Calculations on palladium(II,IV) fluoride [R-3c, rhombohedral] (+3.6% biaxial strain in the (10-10) plane) with LAK yield a density of states within about 0.2 eV of the Fermi level of 0.504 states/eV per atom.

With r2SCAN meta-GGA, we obtain for NaMg2AlSeS3 [Cm] (-2% biaxial strain in the (010) plane) a mean electron mass of 0.27 electron masses.

With PET-OMat-S (machine-learned potential), we obtain for RuTi<sub>2</sub>C [P6<sub>3</sub>/mmc, hexagonal] an elastic constant C44 of 31.03 GPa, a Poisson's ratio (Hill average) of 0.361, a longitudinal speed of sound in a polycrystal of 6.401 km/s, a transverse speed of sound in a polycrystal of 2.984 km/s and an elastic Debye temperature of 427.7 K.

Calculations on iron monosilicide [Pm-3m, cubic] with r2SCAN meta-GGA yield a lattice constant a of 2.729 Å, a density of 6.859 g/cm³ and a mean distance to the nearest neighbour of 2.363 Å. In experiments on FeSi (P213), the density is 6.1 g/cm³. In experiments on FeSi (Pm-3m), a = 2.77 Å (film, X-ray diffraction).

With PBEsol+DMFT, we obtain for niobium metal [Pm-3n, cubic] a largest lasting moment of a d shell in the paramagnet of 0.192 μB, a largest instantaneous moment of a d shell of 1.762 μB and a mass enhancement of the quasiparticles of 1.131.

With GW (G₀W₀@PBE), we obtain for HgAlInS2Te2 [C2] a theoretical band gap of 1.54 eV.

Calculations on Ni<sub>4</sub>Au<sub>5</sub> [C2/m, monoclinic] (on the lattice of Pt5Ni4) with GGA-PBEsol yield a mean distance to the nearest neighbour of 2.592 Å and a mean distance from the Au site to its 12 nearest neighbours of 2.654 Å.

Calculations on C<sub>14</sub>H<sub>14</sub>N<sub>4</sub>O<sub>6</sub> [P-1, triclinic] (+1.2% uniaxial strain along [010]) with r2SCAN+D3(BJ) yield an energy relative to the unstrained cell of 0.060 meV/atom and a uniaxial stress, positive in tension of 0.213 GPa.

Calculations on Pt4Ag3Sn [I4/mmm] with HSE06 hybrid DFT yield an energy of formation of -0.22 eV per atom.

Calculations on CuRh<sub>4</sub>Sc<sub>5</sub> [P4/mmm, tetragonal] with SevenNet-0 (machine-learned potential) (remark: without LO-TO splitting) yield a top optical phonon of 238 cm⁻¹.

Calculations on GaNiSe<sub>2</sub> [Pmn2<sub>1</sub>, orthorhombic] with r2SCAN meta-GGA yield a density of states within about 0.4 eV of the Fermi level of 0.625 states/eV per atom and an energy relative to the I-42d order of 25.19 meV/atom.

With GGA-PBEsol, we obtain for AlLiSiS<sub>4</sub> [I-4, tetragonal] a theoretical band gap of 3.34 eV.